[PBEsol] orthorhombic hafnium oxide (Pca21, no. 29), Sc_{Hf}, 1 out of 8: computed widest gap near the Fermi level = 4.232 eV, computed gap between filled and empty levels = 0.000 eV; vs measured: undoped HfO2 (monoclinic, P21/c): band gap 6.0 eV (approximate)
[AM05] orthorhombic InS (Pnnm) (remark: doubtful: the k-points may have missed a band edge, or a crossing of bands): computed widest gap near the Fermi level = 1.089 eV, computed gap between filled and empty levels = 1.089 eV; vs measured: band gap 2.11 eV (orthorhombic, single crystal, 10 K, optical absorption)
[r2SCAN+rVV10] tetragonal gallium nitride (P42/mnm, no. 136), Va_{Ga}^{0}, 32-atom supercell: net spin moment of the cell = 3 μB, largest spin moment on one atom = 0.583 μB
[PET-MAD-S 1.6 (machine-learned potential)] orthorhombic Pb2SrSe3 (Immm, no. 71): formation energy = -1.26 eV per atom
[MACE-MPA-0 (machine-learned potential)] tetragonal PtRuCaSi2 (I-4m2, no. 119), Ca_{Pt}^{0}, 25-atom supercell, referenced to the pure elements: formation energy = 3.96 eV
[r2SCANh] monoclinic ordered Sn0.5Ge0.5O (Pc, no. 7): computed band gap = 2.57 eV
[HSE06] Al6P2AsSb3 (P3m1), Sn substituting for Sb (site 1 of 3), 1 in 12: computed gap between filled and empty levels = 0.000 eV
[PBEsol+D3(BJ)] monoclinic Hg3Cd2Se3Te2 (Cm, no. 8), P_{Se} (site 3 of 3), 1 out of 9 (remark: doubtful: it includes the strain energy of another functional's geometry): substitution energy = 1.33 eV
[r2SCAN+rVV10] Sr2RuPt3Ge4 (P-4m2), Ag substituting for Pt (4-fold site), 1 in 9: density of states within about 0.4 eV of the Fermi level = 0.424 states/eV per atom
[r2SCAN+D3(BJ)] Cu3Au-type SnPt3, Zn_{Pt}, 1 out of 24 (remark: doubtful): substitution energy = -0.02 eV
[r²SCAN] δ-AuSn (P63/mmc), Ti substituting for Sn, 25% Ti: lattice constant a = 4.286 Å, lattice constant c = 5.503 Å, mean distance from the doped site to its 6 nearest neighbours = 2.805 Å, change in volume per atom = -5.012 %
[GFN1-xTB (tight binding)] monoclinic Si7C3 (Cm, no. 8), Bi_{Si} (site 4 of 7), 1 out of 21: density of states within about 0.4 eV of the Fermi level = 0.154 states/eV per atom
[AK13] In2AlGa2As4Bi (C2221): hole mass (harmonic mean over directions) = 0.097 m_e
[HSE06] alpha-tellurium dioxide (P41212, no. 92), Mn_{Te}, 1 out of 16: computed widest gap near the Fermi level = 2.540 eV, computed gap between filled and empty levels = 2.540 eV, net spin moment of the cell = 3 μB, largest spin moment on one atom = 2.857 μB; vs measured: undoped TeO2 (P41212): optical gap 3.5 eV
[PET-MAD-S 1.6 (machine-learned potential)] tetragonal CuTa (P4/nmm, no. 129) (remark: without LO-TO splitting): highest zone-center phonon = 229 cm⁻¹
[r²SCAN] monoclinic TaRb2F2Br4 (C2/m, no. 12), Te_{Br} (site 2 of 2), 1 out of 16: lattice constant a = 9.629 Å, lattice constant b = 10.66 Å, lattice constant c = 7.051 Å, mean distance from the doped site to its nearest neighbour = 2.581 Å, change in volume per atom = 1.798 %
[r2SCAN+SOC] tetragonal Bi2Pd4Sr(100) surface (P42/mnm, no. 136), 12.3 Å slab (remark: doubtful: it includes the strain energy of another functional's geometry): surface energy = 0.71 J/m²
[r²SCAN] tetragonal ZrSc4Mg(101) surface (P4/mmm, no. 123), 12.4 Å slab: density of states within about 0.2 eV of the Fermi level = 1.429 states/eV per atom
[PBEsol] rhombohedral Pd6Ba2SiAs (R-3m, no. 166): bulk modulus = 100 GPa
[r²SCAN] tetragonal Ir2Zr2La(100) surface (I4/mmm, no. 139), 9.0 Å slab: surface energy = 1.65 J/m²
[LDA] NbOI3 (C2), Br substituting for I (site 3 of 3), 8.33% Br: computed widest gap near the Fermi level = 0.676 eV, computed gap between filled and empty levels = 0.676 eV
[r²SCAN] L10 RhV(101) surface, 8.7 Å slab: density of states within about 0.2 eV of the Fermi level = 1.113 states/eV per atom
[LDA] TaS2H (R3m), sheet, 4 layers (remark: doubtful): ionization energy = 6.40 eV
[HISS] orthorhombic Cd3Se2Te(100) surface (Imm2, no. 44), 13.2 Å slab: ionization energy = 6.37 eV
[r²SCAN] cubic PtCr3N (Pm-3m, no. 221), Sn_{Pt}, x_Sn = 14.3% (remark: doubtful): density of states within about 0.4 eV of the Fermi level = 0.794 states/eV per atom, spin polarisation near the Fermi level = 56.33 %, largest spin moment on one atom = 2.541 μB
[BEEF-vdW] monoclinic Ga3InP2Sb2 (C2, no. 5), Sn_{In}, 1 out of 4: computed gap between filled and empty levels = 0.000 eV
[SevenNet-0 (machine-learned potential)] rhombohedral AgBaF6(11-20) surface (R-3m, no. 166), 3.8 Å slab: surface energy = 0.17 J/m²
[r²SCAN] monoclinic ordered Sn0.125Si0.875C (C2, no. 5), C_{i}^{0}, 48-atom supercell: largest shift of a host atom = 0.575 Å
[MACE-MPA-0 (machine-learned potential)] cubic WK3S4 (I-43m, no. 217): volume = 30.3 Å³ per atom
[HSE06] tetragonal NiPt5Fe4(101) surface (P4/mmm, no. 123), 10.6 Å slab: computed band gap = 0.00 eV
[HSE06] rhombohedral Al2Ag4Mg(0001) surface (R-3m, no. 166), 13.9 Å slab: density of states within about 0.2 eV of the Fermi level = 0.235 states/eV per atom
[r²SCAN] tetragonal Al4InP2As3 (I-4m2, no. 119), Al_{As}^{0} (next to 4 Al), 30-atom supercell: mean outward shift of the defect site's first shell of neighbours = 0.110 Å, largest shift of a host atom = 0.148 Å